Simulation summary

With PBEsol+D3, we obtain for RbInO2 (space group R-3m, no. 166) a calculated direct gap E_g,dir of 2.299 eV.
With LMBJ, we obtain for 4H-stannic sulfide ((0001) in-plane biaxial strain of -1%) a calculated direct gap E_g,dir of 2.419 eV. Experimentally, unstrained SnS2 (P-3m1) has a smallest direct gap of 2.88 eV (optical measurement).
With HSE06, we obtain for silicon(IV) selenide (space group I-42d, no. 122) (at 6 GPa) a calculated direct gap E_g,dir of 2.494 eV.
With DD-RSH-CAM, we obtain for MgHg2Zn3Te6 (space group P3m1, no. 156) (uniaxial [0001] strain of -1.2%) a calculated direct gap E_g,dir of 1.413 eV.
Calculations on B5Bi2As2Sb (space group R3m, no. 160) ((0001) in-plane biaxial strain of -1%) with r2SCAN+SOC yield a calculated direct gap E_g,dir of 0.466 eV.
With HISS, we obtain for hafnium triselenide (space group P21/m, no. 11) (uniaxial [010] strain of -1.5%) a calculated direct gap E_g,dir of 1.482 eV.
Calculations on spinel CdIn2O4 (space group Fd-3m) (+2.4% biaxial strain in the (111) plane) with HSE06 yield a calculated direct gap E_g,dir of 2.433 eV, a strain energy per atom of 12.19 meV per atom and a mean biaxial stress (tension positive) of 5.737 GPa.
With HSE06, we obtain for CaTl2Cl4 (space group C2/m, no. 12) a calculated direct gap E_g,dir of 4.693 eV.
With mBJ, we obtain for LuScNb2O8 (space group I-4m2, no. 119) (at the lattice parameters of LuScV2O8) a calculated direct gap E_g,dir of 4.617 eV.
Calculations on SrAlGaSe4 (space group Ama2, no. 40) (at the lattice parameters of BaAlGaSe4) with DD-RSH-CAM yield a calculated direct gap E_g,dir of 4.229 eV.
Calculations on Bi4O7 (space group P-1, no. 2) with r2SCAN yield a calculated direct gap E_g,dir of 1.656 eV. As measured, it has a band gap of 1.82 eV (powder, UV-vis diffuse reflectance).
Calculations on Ga2BP3 (space group Cmc21, no. 36) (uniaxial [010] strain of -1.5%) with PBEsol yield a calculated direct gap E_g,dir of 1.409 eV.
Calculations on Sr2Ca2Mg2AsP3 (space group Cm, no. 8) with PBEsol yield a calculated direct gap E_g,dir of 1.210 eV.
Calculations on CaWSe4 (space group I41/a) with HSE06 yield a calculated direct gap E_g,dir of 1.161 eV.
With HISS, we obtain for Ag3VTe4 (space group P-43m) a calculated direct gap E_g,dir of 1.556 eV, a hole effective mass m_h* harmonically averaged over directions of 0.476 m_0, a G_H of 7.89 GPa, an E_VRH of 20.59 GPa, an elastic constant C11 of 32.34 GPa and an elastic constant C12 of 10.33 GPa.
Calculations on trihafnium tetranitride (space group R-3m, no. 166) with evGW0@r2SCAN yield a calculated direct gap E_g,dir of 2.269 eV. Experiment gives Hf3N4 (cubic Th3P4 type, I-43d) a band gap of 1.8 eV (nearly direct; spectroscopy combined with theory, soft X-ray spectroscopy).
Calculations on Ba4MgSe5 (space group R-3m, no. 166) with HSE12 yield a calculated direct gap E_g,dir of 3.244 eV.
With LDA, we obtain for 2H-WS2 (space group P63/mmc) a calculated direct gap E_g,dir of 1.883 eV. As measured, WS2 (P63/mmc) has a smallest direct gap of 1.97 eV (spectroscopic ellipsometry).
Calculations on GeBi4Te7 (space group P-3m1, no. 164) ((0001) in-plane biaxial strain of -2%) with GLLB-SC yield a calculated direct gap E_g,dir of 1.246 eV. Experimentally, unstrained GeBi4Te7 (P-3m1) has a band gap of 0.21 eV (powder, temperature dependence of resistivity in the intrinsic region).
Calculations on BaCuAgGeS3Se (space group P1, no. 1) (at the lattice parameters of SrCuAgGeS3Se) with WC yield a calculated direct gap E_g,dir of 0.838 eV.
Calculations on KIF2 (space group P63/mmc, no. 194) ((10-10) in-plane biaxial strain of +3%) with HSE06 yield a calculated direct gap E_g,dir of 2.933 eV, a strain energy per atom of 4.173 meV per atom and a mean biaxial stress (tension positive) of 0.808 GPa.
With HSE06, we obtain for Ba2ZrPbO6 (space group I4/m) a calculated direct gap E_g,dir of 3.746 eV.
Calculations on CsRbTeF6 (space group P3) with HSE06 yield a calculated direct gap E_g,dir of 6.343 eV.
With HSE06+D3, we obtain for Li2HfI6 (space group P-31m) a calculated direct gap E_g,dir of 3.156 eV.
With HSE06, we obtain for Ga3AlSb3As (space group Pm, no. 6) a calculated direct gap E_g,dir of 0.249 eV.
Calculations on Li10N3Br (space group P-6m2) (+2% biaxial strain in the (0001) plane, other dimensions held) with TASK yield a calculated direct gap E_g,dir of 2.660 eV.
Calculations on ordered Ge0.25Si0.75 (space group P2/m, no. 10) with PBEsol (remark: doubtful: the gap is so narrow that the bands may be crossed or inverted) yield a calculated direct gap E_g,dir of 0.318 eV.
Calculations on Pb3ZnSTe3 (space group R3m, no. 160) with HSE06 (remark: doubtful: this method may have relaxed the cell to another structure than the given one) yield a calculated direct gap E_g,dir of 1.142 eV.
With PBEsol, we obtain for BaZrAs2O8 (space group C2/m, no. 12) a calculated direct gap E_g,dir of 3.622 eV.
With HSE06+D3(BJ), we obtain for sulfurous oxychloride (space group P21/m, no. 11) (at 1 GPa) a calculated direct gap E_g,dir of 4.884 eV.
With HSE06, we obtain for BaAl2O4 (space group P6322) (+3.6% shear strain between [1-100] and [0001]) a calculated direct gap E_g,dir of 5.841 eV. As measured, unstrained BaAl2O4 (P63) has a band gap of 5.8 eV (approximate).
With HSE06, we obtain for MgCdHgS3 (space group Cm, no. 8) a calculated direct gap E_g,dir of 2.135 eV.